Calculated properties

1. trigonal ordered Ga0.75Al0.25P0.5As0.5 [P3m1, #156]: WC volume 21.8 Å³ per atom
2. rhombohedral Sr2LaBiO6 [R-3, #148]: r²SCAN+rVV10 volume 16.0 Å³ per atom
3. Ca2LaNbO6 [R3], -1% biaxial strain in the (0001) plane: LDA volume 13.6 Å³ per atom
4. hexagonal SrAgSi [P63/mmc, #194]: PBEsol volume 24.4 Å³ per atom
5. rhombohedral Mg2SbN [R-3m, #166]: PET-OMat-S (machine-learned potential) volume 17.1 Å³ per atom
6. hexagonal NaAlSi [P63/mmc, #194]: r²SCAN+D3(BJ) volume 22.7 Å³ per atom [experiment: NaAlSi (P4/nmm): volume = 21.03 Å³/atom (diffraction)]
7. rhombohedral Ga4Al3PAs6 [R3m, #160], -3% uniaxial strain along [0001]: PBEsol volume 22.0 Å³ per atom
8. tetragonal Ag2Cu [I4/mmm, #139]: HISS volume 15.9 Å³ per atom
9. tetragonal Mg2Sc2Au2AgZn [P-4m2, #115]: HSEsol volume 17.9 Å³ per atom
10. tetragonal Co2HfV [P4/mmm, #123]: PET-OMat-S (machine-learned potential) volume 14.1 Å³ per atom
11. tetragonal SrCuSF [P4/nmm, #129]: PET-MAD-S 1.6 (machine-learned potential) volume 16.8 Å³ per atom [experiment: volume = 16.94 Å³/atom (diffraction)]
12. monoclinic ordered ZnPbSe0.5S1.5 [Pm, #6]: LDA volume 23.2 Å³ per atom
13. RbK2OCl [P4/mbm]: HSE06 volume 28.6 Å³ per atom
14. tetragonal Nb6TaZn [I4/mmm, #139]: PET-OMat-S (machine-learned potential) volume 18.0 Å³ per atom
15. Heusler ScCo2Sn: PBEsol volume 14.3 Å³ per atom [experiment: volume = 14.81 Å³/atom (diffraction)]
16. rhombohedral ordered Mg0.75Zn0.25Ge2 [R-3m, #166]: vdW-DF2 volume 23.6 Å³ per atom
17. tetragonal ordered Hf0.25Zr0.75GeSb [I4mm, #107]: r²SCAN+SOC volume 21.1 Å³ per atom
18. monoclinic Rb3AlGa2O6 [C2/m, #12]: PBEsol volume 12.7 Å³ per atom
19. monoclinic Cs4AuHCl2 [P2/m, #10], +0.5% uniaxial strain along [010]: r2SCAN volume 42.6 Å³ per atom
20. trigonal ordered In0.5Ga0.5As0.75Sb0.25 [P3m1, #156]: r²SCAN50 volume 26.1 Å³ per atom
21. orthorhombic Mg2PbSnTe4 [Pmm2, #25]: MACE-MPA-0 (machine-learned potential) volume 30.6 Å³ per atom
22. orthorhombic V4NiPd [Cmmm, #65], +1.5% biaxial strain in the (001) plane: PBEsol volume 12.8 Å³ per atom
23. hexagonal KBeSb [P-6m2, #187]: HSEsol volume 27.1 Å³ per atom
24. tetragonal ordered Mg0.25Cd0.25Zn0.5Te [P-42m, #111]: PET-OMAD-S (machine-learned potential) volume 30.8 Å³ per atom
25. tetragonal zinc carbodiimide (ZnCN2) [I-42d, #122], at 4 GPa: MACE-MPA-0 (machine-learned potential) volume 12.8 Å³ per atom [experiment: ZnCN2 (I-42d) at ambient pressure: volume = 13.16 Å³/atom (293 K, diffraction)]
26. tetragonal ordered SrMo0.5W0.5O4 [I-4, #82]: PBEsol volume 14.5 Å³ per atom
27. monoclinic ordered W0.625Mo0.375 [Pm, #6]: EAM (force field) volume 16.6 Å³ per atom
28. triclinic SnPbAuBr7 [P1, #1]: PET-MAD-S 1.6 (machine-learned potential) volume 32.2 Å³ per atom
29. tetragonal Sr2Au2CoO2S2 [I4/mmm, #139]: vdW-DF volume 18.2 Å³ per atom
30. tetragonal ordered AlP0.5Sb0.5 [P-4m2, #115], -1% biaxial strain in the (110) plane: MACE-MPA-0 (machine-learned potential) volume 24.5 Å³ per atom
31. monoclinic Mg4SbPN6 [Cm, #8]: r2SCAN volume 12.2 Å³ per atom
32. H2HgNCl [Pmma], -1% uniaxial strain along [010]: rVV10 volume 15.4 Å³ per atom